Computed values

According to MACE-MPA-0 (machine-learned potential), Sc$_{4}$Sb$_{2}$BiP [P$\bar{3}$m1, trigonal] has an elastic tensor component C$_{44}$ of 60.90 GPa, a Poisson's ratio (Voigt–Reuss–Hill average) of 0.257, a longitudinal acoustic velocity (polycrystalline average) of 4.651 km s⁻¹, a transverse sound velocity v$_{t}$ of the polycrystalline aggregate of 2.660 km s⁻¹ and an elastic Debye temperature θ$_{D}$ of 304.2 K.

According to PBEsol, RbGeBi [P63mc] has an elastic tensor component C$_{44}$ of 13.49 GPa, a Poisson's ratio (Voigt–Reuss–Hill average) of 0.269, a longitudinal acoustic velocity (polycrystalline average) of 2.717 km s⁻¹, a transverse sound velocity v$_{t}$ of the polycrystalline aggregate of 1.526 km s⁻¹ and an elastic Debye temperature θ$_{D}$ of 154.2 K.

According to PBEsol, CrMnRh$_{4}$Al$_{2}$ [P4/mmm, tetragonal] has an elastic tensor component C$_{44}$ of 134.5 GPa, a Poisson's ratio (Voigt–Reuss–Hill average) of 0.305, a longitudinal acoustic velocity (polycrystalline average) of 6.207 km s⁻¹, a transverse sound velocity v$_{t}$ of the polycrystalline aggregate of 3.288 km s⁻¹ and an elastic Debye temperature θ$_{D}$ of 462.4 K.

At the PET-OMat-S (machine-learned potential) level, Ca$_{2}$Au$_{3}$P [R$\bar{3}$m, rhombohedral] shows an elastic tensor component C$_{44}$ of 11.69 GPa, a Poisson's ratio (Voigt–Reuss–Hill average) of 0.401, a longitudinal acoustic velocity (polycrystalline average) of 3.323 km s⁻¹, a transverse sound velocity v$_{t}$ of the polycrystalline aggregate of 1.351 km s⁻¹ and an elastic Debye temperature θ$_{D}$ of 165.8 K.

According to PET-OMAD-S (machine-learned potential), ordered In$_{0.5}$Al$_{2.5}$As$_{2}$Bi [P3m1, trigonal] has an elastic tensor component C$_{44}$ of 20.31 GPa, a Poisson's ratio (Voigt–Reuss–Hill average) of 0.318, a longitudinal acoustic velocity (polycrystalline average) of 4.059 km s⁻¹, a transverse sound velocity v$_{t}$ of the polycrystalline aggregate of 2.096 km s⁻¹ and an elastic Debye temperature θ$_{D}$ of 234.9 K.

According to vdW-DF3-opt1, RhCoInAl [F$\bar{4}$3m, cubic] has an elastic tensor component C$_{44}$ of 71.31 GPa, a Poisson's ratio (Voigt–Reuss–Hill average) of 0.379, a longitudinal acoustic velocity (polycrystalline average) of 5.169 km s⁻¹, a transverse sound velocity v$_{t}$ of the polycrystalline aggregate of 2.282 km s⁻¹ and an elastic Debye temperature θ$_{D}$ of 317.7 K.

At the MACE-MPA-0 (machine-learned potential) level, Hf$_{2}$Fe$_{2}$In [P4/mbm, tetragonal] shows an elastic tensor component C$_{44}$ of 73.60 GPa, a Poisson's ratio (Voigt–Reuss–Hill average) of 0.292, a longitudinal acoustic velocity (polycrystalline average) of 3.986 km s⁻¹, a transverse sound velocity v$_{t}$ of the polycrystalline aggregate of 2.159 km s⁻¹ and an elastic Debye temperature θ$_{D}$ of 279.2 K.

At the PBEsol level, InAgSe$_{2}$ [P$\bar{4}$2$_{1}$m, tetragonal] shows an elastic tensor component C$_{44}$ of 7.92 GPa, a Poisson's ratio (Voigt–Reuss–Hill average) of 0.387, a longitudinal acoustic velocity (polycrystalline average) of 3.258 km s⁻¹, a transverse sound velocity v$_{t}$ of the polycrystalline aggregate of 1.399 km s⁻¹ and an elastic Debye temperature θ$_{D}$ of 165.5 K. Experimentally, InAgSe2 (chalcopyrite, I-42d) has a Debye temperature of 138 K (single crystal). Experimentally, InAgSe2 (tetragonal chalcopyrite, I-42d) has a longitudinal speed of sound of 3.296 km/s (ceramic, ultrasonic resonance interference) and a transverse speed of sound of 1.515 km/s (ceramic, ultrasonic resonance interference).

According to PBEsol, AgNi2IO6 [R3] (remark: not the ground state; doubtful: the run may have ended in a false, metastable or unconverged electronic or spin state) has an elastic tensor component C$_{44}$ of 20.47 GPa and a maximum local spin moment of 1.536 μB.

At the MACE-MPA-0 (machine-learned potential) level, BaLuMn$_{2}$O$_{6}$ [P4/mmm, tetragonal] shows an elastic tensor component C$_{44}$ of 81.18 GPa, a Poisson's ratio (Voigt–Reuss–Hill average) of 0.274, a longitudinal acoustic velocity (polycrystalline average) of 6.173 km s⁻¹, a transverse sound velocity v$_{t}$ of the polycrystalline aggregate of 3.444 km s⁻¹ and an elastic Debye temperature θ$_{D}$ of 501.5 K.

According to PET-MAD-S 1.6 (machine-learned potential), RbKPb2Bi2 [P3m1] has an elastic tensor component C$_{44}$ of 13.36 GPa, a Poisson's ratio (Voigt–Reuss–Hill average) of 0.264, a longitudinal acoustic velocity (polycrystalline average) of 2.203 km s⁻¹, a transverse sound velocity v$_{t}$ of the polycrystalline aggregate of 1.248 km s⁻¹ and an elastic Debye temperature θ$_{D}$ of 119.5 K.

According to PET-MAD-S 1.6 (machine-learned potential), ordered SrZn$_{1.5}$Cd$_{2.5}$ [P$\bar{4}$m2, tetragonal] has an elastic tensor component C$_{44}$ of 22.02 GPa, a Poisson's ratio (Voigt–Reuss–Hill average) of 0.331, a longitudinal acoustic velocity (polycrystalline average) of 3.268 km s⁻¹, a transverse sound velocity v$_{t}$ of the polycrystalline aggregate of 1.642 km s⁻¹ and an elastic Debye temperature θ$_{D}$ of 189.9 K.

According to HSE12, ordered Cs$_{0.25}$Rb$_{0.75}$GdS$_{2}$ [R$\bar{3}$m, rhombohedral] (in the CsRb$_{3}$Gd$_{4}$Se$_{8}$ lattice) has an elastic tensor component C$_{44}$ of 12.86 GPa, a maximum local spin moment of 7.032 μB, a Poisson's ratio (Voigt–Reuss–Hill average) of 0.197, a longitudinal acoustic velocity (polycrystalline average) of 3.515 km s⁻¹, a transverse sound velocity v$_{t}$ of the polycrystalline aggregate of 2.159 km s⁻¹ and an elastic Debye temperature θ$_{D}$ of 223.5 K.

At the SevenNet-l3i5 (machine-learned potential) level, W2Ir3Ni3 [P-6m2] shows an elastic tensor component C$_{44}$ of 77.84 GPa, a Poisson's ratio (Voigt–Reuss–Hill average) of 0.352, a longitudinal acoustic velocity (polycrystalline average) of 5.116 km s⁻¹, a transverse sound velocity v$_{t}$ of the polycrystalline aggregate of 2.444 km s⁻¹ and an elastic Debye temperature θ$_{D}$ of 343.1 K.

According to PET-OMAD-S (machine-learned potential), B$_{5}$Al$_{2}$As$_{3}$Sb$_{4}$ [R3m, rhombohedral] has an elastic tensor component C$_{44}$ of 43.34 GPa, a Poisson's ratio (Voigt–Reuss–Hill average) of 0.286, an empirical-model Hv of 6.236 GPa, a longitudinal acoustic velocity (polycrystalline average) of 5.107 km s⁻¹, a transverse sound velocity v$_{t}$ of the polycrystalline aggregate of 2.795 km s⁻¹ and an elastic Debye temperature θ$_{D}$ of 351.5 K.

According to GFN1-xTB (tight binding), ordered Ga$_{0.2}$Al$_{0.8}$P [I$\bar{4}$m2, tetragonal] has an elastic tensor component C$_{44}$ of 48.20 GPa, a Poisson's ratio (Voigt–Reuss–Hill average) of 0.266, an empirical-model Hv of 5.657 GPa, a longitudinal acoustic velocity (polycrystalline average) of 6.782 km s⁻¹, a transverse sound velocity v$_{t}$ of the polycrystalline aggregate of 3.831 km s⁻¹ and an elastic Debye temperature θ$_{D}$ of 455.3 K.

According to MACE-MPA-0 (machine-learned potential), Ba$_{2}$Al$_{2}$P$_{2}$O [I4/mmm, tetragonal] has an elastic tensor component C$_{44}$ of 5.50 GPa, a Poisson's ratio (Voigt–Reuss–Hill average) of 0.369, a longitudinal acoustic velocity (polycrystalline average) of 4.022 km s⁻¹, a transverse sound velocity v$_{t}$ of the polycrystalline aggregate of 1.832 km s⁻¹ and an elastic Debye temperature θ$_{D}$ of 208.3 K.

According to PBEsol, Ni$_{3}$O [P6$_{3}$22, hexagonal] (in the Ni$_{3}$N lattice) has an elastic tensor component C$_{44}$ of 50.89 GPa and a maximum local spin moment of 0.207 μB.

According to MACE-MPA-0 (machine-learned potential), CoGaGe [P4/nmm, tetragonal] has an elastic tensor component C$_{44}$ of 55.93 GPa, a Poisson's ratio (Voigt–Reuss–Hill average) of 0.286, a longitudinal acoustic velocity (polycrystalline average) of 5.053 km s⁻¹, a transverse sound velocity v$_{t}$ of the polycrystalline aggregate of 2.767 km s⁻¹ and an elastic Debye temperature θ$_{D}$ of 378.3 K.

According to PBEsol, Fe4Ni5 [I4/mmm] (remark: doubtful: the cell is unstable against strain in DFT) has an elastic tensor component C$_{44}$ of 112.1 GPa, a Poisson's ratio (Voigt–Reuss–Hill average) of 0.341, a longitudinal acoustic velocity (polycrystalline average) of 5.936 km s⁻¹, a transverse sound velocity v$_{t}$ of the polycrystalline aggregate of 2.919 km s⁻¹ and an elastic Debye temperature θ$_{D}$ of 441.6 K.

At the SevenNet-0 (machine-learned potential) level, hcp Fe [P6$_{3}$/mmc, hexagonal] shows an elastic tensor component C$_{44}$ of 93.35 GPa, a Poisson's ratio (Voigt–Reuss–Hill average) of 0.322, a longitudinal acoustic velocity (polycrystalline average) of 5.410 km s⁻¹, a transverse sound velocity v$_{t}$ of the polycrystalline aggregate of 2.774 km s⁻¹ and an elastic Debye temperature θ$_{D}$ of 425.8 K. When Fe (Im-3m) is measured, the longitudinal speed of sound is 5950 m/s (293 K) and the transverse speed of sound is 3240 m/s (298 K, Armco iron). When Fe (bcc, Im-3m) is measured, the Poisson's ratio is 0.293. When Fe (α, Im-3m) is measured, the Debye temperature is 467 K (bulk).

At the PBEsol level, Al$_{2}$B$_{6}$N$_{5}$P$_{3}$ [P3m1, trigonal] shows an elastic tensor component C$_{44}$ of 114.2 GPa, a Poisson's ratio (Voigt–Reuss–Hill average) of 0.232, a longitudinal acoustic velocity (polycrystalline average) of 11.16 km s⁻¹, a transverse sound velocity v$_{t}$ of the polycrystalline aggregate of 6.597 km s⁻¹ and an elastic Debye temperature θ$_{D}$ of 1037 K.

According to r²SCAN, HfMgTi$_{2}$Bi$_{2}$ [I4mm, tetragonal] has an elastic tensor component C$_{44}$ of 21.25 GPa, a Poisson's ratio (Voigt–Reuss–Hill average) of 0.321, a longitudinal acoustic velocity (polycrystalline average) of 3.682 km s⁻¹, a transverse sound velocity v$_{t}$ of the polycrystalline aggregate of 1.892 km s⁻¹ and an elastic Debye temperature θ$_{D}$ of 223.6 K.

At the PET-MAD-S 1.6 (machine-learned potential) level, La$_{3}$RhZn$_{3}$Sn$_{2}$ [P$\bar{6}$2m, hexagonal] shows an elastic tensor component C$_{44}$ of 47.79 GPa, a Poisson's ratio (Voigt–Reuss–Hill average) of 0.265, a longitudinal acoustic velocity (polycrystalline average) of 3.652 km s⁻¹, a transverse sound velocity v$_{t}$ of the polycrystalline aggregate of 2.067 km s⁻¹ and an elastic Debye temperature θ$_{D}$ of 236.5 K.

According to MACE-MPA-0 (machine-learned potential), Mg$_{3}$Pt$_{4}$Ga [P4/mmm, tetragonal] has an elastic tensor component C$_{44}$ of 70.39 GPa, a Poisson's ratio (Voigt–Reuss–Hill average) of 0.318, a longitudinal acoustic velocity (polycrystalline average) of 4.058 km s⁻¹, a transverse sound velocity v$_{t}$ of the polycrystalline aggregate of 2.098 km s⁻¹ and an elastic Debye temperature θ$_{D}$ of 279.6 K.

At the SevenNet-l3i5 (machine-learned potential) level, Ni$_{5}$AuIn$_{2}$ [I4/mmm, tetragonal] (in the CoNi$_{5}$In$_{2}$ lattice) shows an elastic tensor component C$_{44}$ of 82.22 GPa, a Poisson's ratio (Voigt–Reuss–Hill average) of 0.362, a longitudinal acoustic velocity (polycrystalline average) of 4.981 km s⁻¹, a transverse sound velocity v$_{t}$ of the polycrystalline aggregate of 2.318 km s⁻¹ and an elastic Debye temperature θ$_{D}$ of 330.0 K.

At the MACE-MPA-0 (machine-learned potential) level, Al$_{3}$SbO$_{7}$ [R3m, rhombohedral] shows an elastic tensor component C$_{44}$ of 76.28 GPa, a Poisson's ratio (Voigt–Reuss–Hill average) of 0.275, a longitudinal acoustic velocity (polycrystalline average) of 7.416 km s⁻¹, a transverse sound velocity v$_{t}$ of the polycrystalline aggregate of 4.133 km s⁻¹ and an elastic Debye temperature θ$_{D}$ of 603.6 K.

At the MACE-MPA-0 (machine-learned potential) level, NpOs2Si2 [I4/mmm] shows an elastic tensor component C$_{44}$ of 61.11 GPa, a Poisson's ratio (Voigt–Reuss–Hill average) of 0.315, a longitudinal acoustic velocity (polycrystalline average) of 4.436 km s⁻¹, a transverse sound velocity v$_{t}$ of the polycrystalline aggregate of 2.304 km s⁻¹ and an elastic Debye temperature θ$_{D}$ of 298.6 K.

At the EAM (force field) level, Ni$_{7}$Ag$_{2}$ [P$\bar{6}$2m, hexagonal] shows an elastic tensor component C$_{44}$ of 3.58 GPa and a Poisson's ratio (Voigt–Reuss–Hill average) of 0.446.

According to PET-MAD-S 1.6 (machine-learned potential), Nb$_{10}$Ge$_{7}$ [P$\bar{3}$1m, trigonal] has an elastic tensor component C$_{44}$ of 87.12 GPa, a Poisson's ratio (Voigt–Reuss–Hill average) of 0.254, a longitudinal acoustic velocity (polycrystalline average) of 5.852 km s⁻¹, a transverse sound velocity v$_{t}$ of the polycrystalline aggregate of 3.362 km s⁻¹ and an elastic Debye temperature θ$_{D}$ of 434.0 K.

According to PET-OMat-S (machine-learned potential), In$_{2}$AlN$_{2}$Sb [P$\bar{3}$m1, trigonal] has an elastic tensor component C$_{44}$ of 1.36 GPa and a Poisson's ratio (Voigt–Reuss–Hill average) of 0.422.

At the EAM (force field) level, MoAg4 [I4/mmm] shows an elastic tensor component C$_{44}$ of 45.08 GPa, a Poisson's ratio (Voigt–Reuss–Hill average) of 0.366, a longitudinal acoustic velocity (polycrystalline average) of 3.863 km s⁻¹, a transverse sound velocity v$_{t}$ of the polycrystalline aggregate of 1.774 km s⁻¹ and an elastic Debye temperature θ$_{D}$ of 230.3 K.